Computed values

G₀W₀@r2SCAN gives L13 Pt3Cu an inelastic lifetime τ of 2 eV electrons in the G0W0 approximation of 6.6 fs, a G0W0 electron inelastic mean free path at 2 eV of 7.6 nm, a G0W0 electron inelastic mean free path at 5 eV of 3.0 nm, a hot-hole lifetime at 2 eV (G0W0) of 2.2 fs and a hole λ_inel (2 eV, G₀W₀) of 0.7 nm.

r²SCAN gives TaO(PO4) (space group Pnma) a K0 of 162 GPa.

Boltzmann equation in r2SCAN+rVV10, with Be's mass set to 112.4 gives chalcopyrite BeSiAs2 (space group I-42d) (temperature: 300, grain: 20, mass of: Be, mass: 112.4) a directionally averaged κL at room temperature from the r2SCAN phonon BTE with one element's mass altered of 26.58 W/mK, a phonon thermal conductivity κph in the highest-κ direction at room temperature, from the Boltzmann equation with r2SCAN and a modified mass for one element of 26.72 W/mK, a minimum over directions of the lattice thermal conductivity κl at room temperature from r2SCAN Boltzmann transport with mass substitution on one element of 26.51 W/mK, a lattice thermal conductivity anisotropy κ_max/κ_min at room temperature with one element's mass changed (BTE, r2SCAN) of 1.01, a r2SCAN BTE isotope-pure κph at room temperature, averaged over directions, with one element assigned a different mass of 26.69 W/mK and an average frequency-normalised phonon broadening at room temperature from Boltzmann transport in r2SCAN with a modified mass for one element of 0.38 %.

r2SCAN+rVV10 gives ScNi4In (space group F-43m) a mass per unit volume of 8.30 g/cm3, a formation energy with respect to competing phases of -60 meV atom⁻¹, an E_coh of 4.82 eV atom⁻¹ and a Fermi-level density of states of 0.73 per eV per atom.

r²SCAN gives ZrCu2Cd (space group Fm-3m) a total magnetic moment per atom of 0.00 μB per atom.

r²SCAN gives Ba2YInSe5 (space group Cmc21) a G of 21 GPa and an elastic modulus of 54 GPa.

r2SCAN, harmonic predicts that ThB12 (space group Fm-3m) (element: Th) has a min ω_opt(Γ) (r2SCAN, < 0 if imaginary) of 250 1/cm, a r2SCAN maximum zone-center phonon frequency without the nonanalytic correction of 963 1/cm, a DFT (r2SCAN) frequency of the lowest-lying period-doubling lattice mode (imaginary taken as negative) of 138 1/cm, a wavenumber of the largest imaginary mode at the r²SCAN level (written as negative, 0 if absent) of 0 1/cm, a r²SCAN maximum phonon frequency ω_max of 963 1/cm and a centre of gravity of the r²SCAN vibrational density of states of 603 1/cm.

Boltzmann equation in r2SCAN gives La2Pd2O5 (space group P42/m) a proportion of κL due to wave-like phonon tunnelling at room temperature (Boltzmann equation, r2SCAN) of 3.57 %, a κph anisotropy ratio (max/min, 300 K, r2SCAN-BTE) of 1.40, a lowest principal lattice thermal conductivity at room temperature from the phonon Boltzmann equation with r2SCAN force constants of 7.43 W/mK, a mean fractional phonon linewidth ⟨Γ/ω⟩ at room temperature from r²SCAN of 1.1 % and a lattice thermal conductivity (κxx + κyy + κzz)/3 at room temperature (r2SCAN, BTE) of 8.41 W/mK.

Experiment gives Cu2ZnSnS4 (I-4) a thermal conductivity of 4.72 W/(m K) (300 K). HSE06 gives Cu2ZnSnS4 (space group I-4) (temperature: 300) a lattice thermal conductivity along the c axis at room temperature (BTE, HSE06) of 8.91 W/mK.

When In0.25Ga0.75N (alloy, wurtzite, P63mc) is measured, the band gap is 2.71 eV (film, spectroscopic ellipsometry). HSE06 predicts that InGa3N4 (space group Cm) has a calculated Eg (direct) of 2.21 eV, a mass per unit volume of 6.39 g/cm3 and a formation energy with respect to competing phases of 72 meV atom⁻¹.

r²SCAN gives Sc5OsZn4 (space group P4/mmm) a total magnetic moment per atom of 0.00 μB per atom.

r2SCAN+U gives Ra2Cu3O5 (space group Cmmm) a G of 46 GPa and an elastic modulus of 119 GPa.